How well do first-principles methods describe In2O3 (Pbca)?

Bulk modulus. Calculations give 177 GPa with r2SCAN and 181 GPa with r2SCAN+rVV10. Experiment gives 189 GPa (powder, synchrotron XRD in a diamond anvil cell).